DFT results

Task: estimate the PBEsol result for CuPt-ordered In₀.₅Ga₀.₅Sb in R3m, rhombohedral (remark: without LO-TO splitting).
Answer: highest Γ-point phonon frequency 207 cm^-1

Q: What does WC give for CuNi in Cmmm, orthorhombic (at 3 GPa) (remark: doubtful)?
A: The N(E) within ~0.2 eV of E_F is 0.864 states/eV per atom.

Q: What does PBEsol give for BiK₂O₆Ta in P4/mmm, tetragonal?
A: The E_form is -1.9 eV atom⁻¹.

Q: What does GFN1-xTB (tight binding) give for GeSi5N8 in Pm (-3.6% biaxial strain in the (100) plane)?
A: The E_strain is 32.41 meV per atom and the mean biaxial stress (tension positive) is -12.81 GPa.

Task: estimate the PBEsol result for lithium nitride hydride in I4₁/a, tetragonal ((100) plane strained biaxially by +2%, remaining dimensions unchanged) (remark: without LO-TO splitting).
Answer: highest Γ-point phonon frequency 869 cm^-1
In experiments on unstrained Li4NH (I41/a), the highest zone-centre phonon is 775 cm⁻¹ (powder, Raman spectroscopy).

Q: What does PET-OMat-S (machine-learned potential) give for CdHgSe₃Zn in P3m1, trigonal?
A: The shear modulus (VRH average) is 17.69 GPa, the Young's modulus E in the Hill approximation is 47.03 GPa, the second-order elastic constant C11 is 71.46 GPa, the second-order elastic constant C12 is 32.09 GPa, the second-order elastic constant C13 is 30.54 GPa and the second-order elastic constant C33 is 84.32 GPa.

Task: estimate the PBEsol+D3(BJ) result for AlAsGaIn₂Sb₃ in Cm, monoclinic (remark: doubtful: it includes the strain energy of another functional's geometry).
Answer: E_form 0.0 eV atom⁻¹

Q: What does PBE give for Hg₂SeTe₄Zn₃ in Imm2, orthorhombic (under biaxial strain of +1.5% in the (001) plane)?
A: The cell volume per atom is 32 Å3/atom.